Computed values

revTPSS gives L21 AlPd2Zr a density of states within about 0.2 eV of the Fermi level of 0.682 states/eV per atom and a mean Fermi velocity of 3.913 10⁵ m/s.
WC predicts that Nb2NiPt (#139) has a density of states within about 0.2 eV of the Fermi level of 0.749 states/eV per atom and a mean Fermi velocity of 4.962 10⁵ m/s.
r2SCAN predicts that Ta2VC3 (P-3m1) has a density of states within about 0.2 eV of the Fermi level of 0.385 states/eV per atom, a Drude plasma energy (mean over directions) of 5.471 eV, a Drude plasma energy (in the basal plane) of 5.523 eV, a Drude plasma energy (along c) of 5.365 eV, a resistivity times mean free path, ρλ (mean over directions) of 9.280 10⁻¹⁶ Ω m² and a resistivity times mean free path, ρλ (in the basal plane) of 9.006 10⁻¹⁶ Ω m².
r2SCAN gives LuCuSi (P63mc) a density of states within about 0.2 eV of the Fermi level of 0.189 states/eV per atom.
r2SCAN gives CdO2Sn (#122) (on the lattice of CdZnO2) a density of states within about 0.2 eV of the Fermi level of 0.238 states/eV per atom.
PBEsol predicts that TaW2 (#65) has a density of states within about 0.2 eV of the Fermi level of 0.424 states/eV per atom.
PBEsol predicts that SiTa3 (#221) has a density of states within about 0.2 eV of the Fermi level of 0.969 states/eV per atom, a mean Fermi velocity of 3.118 10⁵ m/s, a Drude plasma energy (mean over directions) of 4.973 eV and a resistivity times mean free path, ρλ (mean over directions) of 8.380 10⁻¹⁶ Ω m².
MS0 predicts that GaSiSrZn2 (#107) (+1.6% uniaxial strain along [100]) has a density of states within about 0.2 eV of the Fermi level of 0.242 states/eV per atom, an energy relative to the unstrained cell of 0.858 meV/atom and a uniaxial stress, positive in tension of 1.471 GPa.
HSE06 gives AlCu3NbTi (#38) (on the lattice of TiNbRu3Al) a density of states within about 0.2 eV of the Fermi level of 0.397 states/eV per atom.
LDA gives PSc2Se (#166) a density of states within about 0.2 eV of the Fermi level of 0.373 states/eV per atom and a mean Fermi velocity of 5.895 10⁵ m/s.
r2SCAN+SOC predicts that Au2In3 (#164) has a density of states within about 0.2 eV of the Fermi level of 0.356 states/eV per atom.
HSE06 gives Ir4ScY (#216) a density of states within about 0.2 eV of the Fermi level of 0.472 states/eV per atom.
r2SCAN+SOC predicts that GaSc2Ti (#123) (on the lattice of Sc2HfGa) has a density of states within about 0.2 eV of the Fermi level of 0.982 states/eV per atom and a mean Fermi velocity of 2.845 10⁵ m/s.
LAK gives AlV (#11) (on the lattice of NbAl) a density of states within about 0.2 eV of the Fermi level of 0.608 states/eV per atom and a mean Fermi velocity of 2.949 10⁵ m/s.
OFR2 predicts that Heusler Co2GeMn has a density of states within about 0.2 eV of the Fermi level of 0.317 states/eV per atom, a mean Fermi velocity of 5.133 10⁵ m/s, a spin polarisation near the Fermi level of 97.56 % and a largest spin moment on one atom of 3.077 μB. Measurements on Co2GeMn (Fm-3m) find an ordered moment of 3.25 μB (for Mn, XMCD).
LDA gives Ag2AlCu5 (#139) a density of states within about 0.2 eV of the Fermi level of 0.263 states/eV per atom.
optB88-vdW gives TaNbN2 (Pmc21) a density of states within about 0.2 eV of the Fermi level of 0.289 states/eV per atom.
LDA (VWN) predicts that GeMo2 (#139) has a density of states within about 0.2 eV of the Fermi level of 0.672 states/eV per atom and a mean Fermi velocity of 4.482 10⁵ m/s.
HSE06 gives FePb (P6/mmm) a density of states within about 0.2 eV of the Fermi level of 0.313 states/eV per atom, a spin polarisation near the Fermi level of 2.56 % and a largest spin moment on one atom of 3.139 μB.
HSE06 gives CoRu5Ta2 (#139) a density of states within about 0.2 eV of the Fermi level of 0.847 states/eV per atom.
SCAN gives GaMoZn2 (#123) a density of states within about 0.2 eV of the Fermi level of 0.568 states/eV per atom and a mean Fermi velocity of 3.770 10⁵ m/s.
PBEsol+SOC gives GePd4Si (#123) (remark: doubtful) a density of states within about 0.2 eV of the Fermi level of 0.367 states/eV per atom.
HSE06 predicts that W2V3 (Fmmm) has a density of states within about 0.2 eV of the Fermi level of 0.754 states/eV per atom.
PBEsol gives Mo2TaZr (#225) a density of states within about 0.2 eV of the Fermi level of 1.118 states/eV per atom, a mean Fermi velocity of 5.313 10⁵ m/s, a shear modulus (Hill average) of 47.23 GPa, a Young's modulus (Hill average) of 131.4 GPa, an elastic constant C11 of 303.1 GPa and an elastic constant C12 of 149.5 GPa.
HSE06 gives Al2LaSc (#225) (on the lattice of LaScZn2) a density of states within about 0.2 eV of the Fermi level of 0.299 states/eV per atom and a mean Fermi velocity of 5.611 10⁵ m/s.
r2SCAN+SOC predicts that W2MoC3 (Cm) has a density of states within about 0.2 eV of the Fermi level of 0.163 states/eV per atom.
WC predicts that Cd3Sb2 (P-3m1) has a density of states within about 0.2 eV of the Fermi level of 0.350 states/eV per atom.
LAK predicts that AsSbSc2 (#166) has a density of states within about 0.2 eV of the Fermi level of 0.149 states/eV per atom.
r2SCAN+rVV10 gives Mg2CdAu3Zn2 (Immm) a density of states within about 0.2 eV of the Fermi level of 0.252 states/eV per atom.
HSE06 predicts that BCd2 (#164) has a density of states within about 0.2 eV of the Fermi level of 0.203 states/eV per atom.
MVS gives NNiSY (#166) a density of states within about 0.2 eV of the Fermi level of 0.536 states/eV per atom.
AM05+SOC gives Cu2Nb (#191) a density of states within about 0.2 eV of the Fermi level of 0.320 states/eV per atom and a mean Fermi velocity of 5.049 10⁵ m/s.